Simulation summary

GGA-PBEsol predicts that Cs2PtF4Cl2 in I4/mmm has an elastic stiffness constant C13 of 6.20 GPa, an elastic stiffness constant C33 of 15.36 GPa, an elastic stiffness constant C44 of 4.42 GPa, a VRH Poisson's ratio of 0.279, a vL (polycrystal) of 2.150 km s⁻¹ and a transverse wave speed cT in a polycrystalline solid of 1.190 km s⁻¹.
r²SCAN predicts that Sb substituting for As (next to 2 Ga and 2 In) in In2GaAlAs4 in P-4m2 (1 in 16) has a length of lattice vector a of 4.179 Å, a lattice constant c of 11.85 Å, an average distance from the dopant site to its 4 nearest neighbors of 2.686 Å and a change in cell volume per atom of 1.449 %.
GGA-PBEsol gives Ag2CrGaF8 in Cmmm an isotropic shear modulus μ (Hill approximation) of 11.05 GPa, a Young's modulus E in the Hill approximation of 31.09 GPa, a max. atomic spin moment ms of 2.475 μB, a VRH Poisson's ratio of 0.408, a vL (polycrystal) of 3.839 km s⁻¹ and a transverse wave speed cT in a polycrystalline solid of 1.517 km s⁻¹.
HSE gives a neutral Sr-site vacancy (V_Sr) (site 1 of 2) in Sr4N2BrI in R-3m (32-atom supercell, referenced to the pure elements) (remark: doubtful: it includes the strain energy of another functional's geometry) a defect formation enthalpy ΔHf of 4.25 eV.
MS0 predicts that Au substituting for Ge (Au_Ge) in Ti5Ge3 in P63/mcm (site fraction 1/12) has a N(E) within ~0.4 eV of EF of 0.676 states/eV per atom.
HSE predicts that the (010) surface of BaRh2In5 in Immm (7.8 Å film) has a N(E) within ~0.2 eV of EF of 0.465 states/eV per atom.
rVV10 gives Fe substituting for Ti (Fe_Ti) in TiS3 (titanium trisulfide) in P21/m (site fraction 1/8) a ΔE_sub of 4.07 eV.
r²SCAN gives Pb2SeTe in P4/nmm a length of lattice vector a of 4.505 Å and a lattice constant c of 12.72 Å.
HSE predicts that a thin (001)-oriented layer of AgCl (silver chloride) (ca. 8 Å thick, outermost silver exchanged for sodium) has an EA of 2.15 eV.
LDA predicts that TaMnNi5Rh in Pmmm has a magnetic moment of 0.50 μB per atom.
GGA-PBEsol gives neutral Ti on the Ta site (Ti_Ta) in Ti2TaFe in P4/mmm (simulation box of 32 atoms) a N(E) within ~0.4 eV of EF of 0.896 states/eV per atom.
SevenNet-0 (machine-learned potential) gives In2MnZr2Se6 in C2/m a volume per atom of 27.4 Å^3/atom.
HSE predicts that Al2Si2S3O3 in P1 (remark: doubtful: the cell and its end members may not have kept one structure) has an enthalpy of mixing ΔH_mix from the P-31m end members AlSiO3 and AlSiS3 of 119.1 meV/atom.
BEEF-vdW gives Cd5S4Se in I-4 an orientationally averaged effective hole mass (harmonic average) of 0.287 m0.
r²SCAN predicts that ScSnTe(101) in P4/nmm (11.1 Å thick film) has a mean nearest-neighbour (NN) spacing of 2.913 Å, a separation of the film's two opposite outermost atomic planes of 10.49 Å and a shortest interatomic contact of 2.860 Å.
In the lab, RhPdO2 (R-3m) shows a = 3.021, c = 18.083 Å (powder X-ray diffraction). r²SCAN predicts that RhPdO2 in R-3m has a length of lattice vector a of 3.036 Å and a lattice constant c of 18.09 Å.
LDA gives Ta3W2Mo2P7 in P3m1 a N(E) within ~0.4 eV of EF of 0.362 states/eV per atom.
GGA-PBEsol predicts that Ru3PtZn in C2/c has an incompressibility of 279 GPa.
SevenNet-l3i5 (machine-learned potential) predicts that Ni3Au2CuSn6(10-10) in P-31m (18.3 Å thick film) has a surface energy per unit area of 0.75 J m-2.
BEEF-vdW predicts that Ta5Ru6Pt in Immm (remark: doubtful: it includes the strain energy of another functional's geometry) has an enthalpy of formation of -0.37 eV/atom.
GGA-PBEsol gives the (100) surface of Ba2HfS2Se2 in I4/mmm (12.3 Å film) an EA of 3.73 eV.
MACE-MPA-0 (machine-learned potential) predicts that neutral Ag on the Al site (Ag_Al) in Ag6Al in R-3 (28-atom cell, Al-rich growth conditions) has a defect formation enthalpy ΔHf of 0.31 eV.
N12 gives the (100) surface of Ca4Zn3In in I4/mmm (5.2 Å film) (remark: doubtful: it includes the strain energy of another functional's geometry) a surface energy per unit area of 0.73 J m-2.
r2SCAN+SOC predicts that Hf2TaMoSi2 in Pmc21 has a N(E) within ~0.4 eV of EF of 0.273 states/eV per atom.
MACE-MPA-0 (machine-learned potential) predicts that YCo3NiSn6 in Cm has a volume per atom of 19.2 Å^3/atom.
GGA-PBEsol predicts that Hf substituting for La (Hf_La) in LaAl3O6 in C2/c (site fraction 1/4) (remark: doubtful: the moment doesn't fit the electron count, so bands are partly filled on this k-mesh) has a net spin magnetic moment per cell of 0.889 μB and a max. atomic spin moment ms of 0.254 μB.
optB86b-vdW gives a neutral Ni-site vacancy (V_Ni) in Ni2SnSb in P-6m2 (32-atom supercell, referenced to the pure elements) (remark: doubtful: it includes the strain energy of another functional's geometry) a defect formation enthalpy ΔHf of 0.89 eV.
vdW-DF2 gives As substituting for N (As_N) in Ba4N2FBr in R-3m (site fraction 1/8) a theoretical max. energy gap near EF of 0.899 eV and a theoretical HOMO-LUMO gap of 0.899 eV.
LDA predicts that RbLiSe(100) in P4/nmm (20.5 Å thick film) (remark: doubtful: it includes the strain energy of another functional's geometry) has a surface energy per unit area of 0.45 J m-2.
r2SCAN-L gives Nb2Pd9Sb in P4/mmm a N(E) within ~0.4 eV of EF of 0.705 states/eV per atom.
GGA-PBEsol predicts that NaAl23N24 in R3 has a max. atomic spin moment ms of 0.332 μB.
GGA-PBEsol predicts that the neutral N self-interstitial (N_i) in TaNbN2 in P-3m1 (simulation box of 36 atoms) has a N(E) within ~0.4 eV of EF of 0.327 states/eV per atom.